Within GGA-PBEsol, Se-site P (PSe) in a sheet of molybdenum diselenide (MoSe2) (x_P = 4.17%) is found to have a largest on-site spin moment of 0.110 μ_B. A neutral Sr-site vacancy (VSr) in strontium titanate (SrTiO3) [P4mm] (cell size N_atoms = 40) was studied in PW91 (remark: doubtful: the moment doesn't fit the electron count, so bands are partly filled on this k-mesh), where its net spin magnetisation per cell equals 1.471 μ_B and its largest on-site spin moment equals 0.051 μ_B. Within GGA-PBEsol, Sb2Sc2SeTe5 [Cm] is found to have an a-axis length of 14.53 Å, a length of lattice vector b of 3.987 Å, a c lattice constant of 9.332 Å, a theoretical density of 6.453 g/cc, a ⟨dNN⟩ of 2.867 Å and a conventional-cell β of 91.27 deg. Within r²SCAN, Ta-site Mn (MnTa) in ordered Ta0.5Nb0.5C [R-3m] (1 of 7 replaced) is found to have a DOS within ~0.4 eV of EF of 0.344 states/eV per atom, a DOS spin polarization near EF of 11.08 %, a net spin magnetisation per cell of 3.768 μ_B and a largest on-site spin moment of 3.300 μ_B. Within GGA-PBE, Bi substituting for Sn (next to 4 Ge) in SnSiGe2 [P3m1] (1 in 8) is found to have an a-axis length of 4.195 Å, a c lattice constant of 13.74 Å, an avg. dopant–NN distance (4 neighbors) of 2.754 Å and a change in cell volume per atom of 1.040 %. The (100) surface of Cs2LiVS4 [Fddd] (5.8 Å film) was studied in GGA-PBEsol, where its γ_surf equals 0.80 J/m^2. Within GGA-PBEsol, a neutral Mo-site vacancy (VMo) (site 1 of 2) in molybdenum mononitride (MoN) [P63/mmc] (supercell of 32 atoms, under nitrogen-rich conditions) (remark: doubtful) is found to have a defect formation enthalpy ΔHf of 0.20 eV. Within r²SCAN, a neutral Ge-site vacancy (VGe) (site 1 of 2) in ordered Ge0.375Si0.625 [Amm2] (supercell of 32 atoms, under germanium-rich conditions) (remark: doubtful) is found to have a defect formation enthalpy ΔHf of 3.82 eV. Within GGA-PBEsol, the (100) surface of rutile CrO2 [P42/mnm] (6.6 Å film) is found to have a γ_surf of 1.18 J/m^2. A (10-10)-oriented film of GeMnPd (around 10 angstroms thick, outermost palladium swapped out for hafnium) was studied in r²SCAN, where its work function φ equals 3.79 eV. A neutral interstitial Cu atom (Cu_i) in BCT-zinc oxide (32-atom host supercell, chemical potentials taken from the elemental phases) was studied in r2SCAN+D3(BJ)-ATM (remark: doubtful: it includes the strain energy of another functional's geometry), where its defect formation enthalpy ΔHf equals 2.65 eV. Within GGA-PBEsol, GeMg2N4Si [Pc] is found to have a theoretical energy gap of 3.18 eV. the ordered Ta0.5Nb0.5Te4 (100) surface [P422] (6.6 Å thick layer) was studied in GGA-PBE, where its ⟨dNN⟩ equals 2.892 Å, its slab thickness between the outermost nuclei equals 4.346 Å and its shortest interatomic distance d_min equals 2.864 Å. Within GGA-PBEsol, cubic indium nitride (remark: doubtful) is found to have a polycrystalline longitudinal elastic wave velocity vl of 5.395 km/s, a polycrystalline shear wave velocity of 2.665 km/s and an elastic Debye temperature θD of 357.3 K. In the lab, InN (P63mc) shows a Debye temperature of 660 K (298 K). Within SevenNet-l3i5 (machine-learned potential), trirutile magnesium tantalate is found to have a formation energy of -2.86 eV/atom. Within MACE-MPA-0 (machine-learned potential), ScNbB2 [Pmn21] is found to have a formation energy of -0.65 eV/atom. A neutral interstitial H atom (H_i) in MgCu2-type Al2Lu (cell size N_atoms = 24) was studied in r²SCAN, where its DOS within ~0.4 eV of EF equals 0.417 states/eV per atom. α-GeSe [Pnma] was studied in GLLB-SC, where its theoretical Eg^dir equals 1.508 eV. In experiments on it, the smallest direct gap is 1.15 eV (single crystal, room-temperature absorption). Within GGA-PBE, a neutral interstitial H atom (H_i) in Si8TaW3 [C2/m] (36-atom host supercell, chemical potentials taken from the elemental phases) is found to have a defect formation enthalpy ΔHf of 0.87 eV. Within rigid-ion Morse (force field), the rocksalt calcium oxide (110) surface (8.6 Å thick layer) is found to have a γ_surf of 1.47 J/m^2. Experiment gives CaO (Fm-3m) a mean surface energy of 1.3 J/m². Within GGA-PBEsol, a (0001)-oriented film of germanium nitride (Ge3N4) (with a thickness of about 8 Å) is found to have an electron affinity of 5.30 eV. Within MACE-MPA-0 (machine-learned potential), the epsilon-iron monosilicide (001) surface (6.6 Å thick layer) is found to have a γ_surf of 2.13 J/m^2. Within PET-OMat-S (machine-learned potential), SbScSeTe2 [R3m] (remark: doubtful: it includes the strain energy of another functional's geometry) is found to have a formation energy of -0.74 eV/atom. Sn substituting for Ti in Ti2ZrN3 [I4/mmm] (1 in 10) was studied in GGA-PBEsol, where its a-axis length equals 3.105 Å, its c lattice constant equals 13.10 Å, its avg. dopant–NN distance (6 neighbors) equals 2.206 Å and its change in cell volume per atom equals 2.276 %.